According to DFT-HSE06, wolframite-type ScNbO4 in P2/c has a calculated bandgap of 5.13 eV. Measurements on ScNbO4 (P2/c) find an optical gap of 4.8 eV (from a fit with excitons, not a Tauc plot, at room temperature, by diffuse reflectance, on a powder).
According to DFT-HSE06, K3ReN3 in P21/c has a calculated bandgap of 2.74 eV.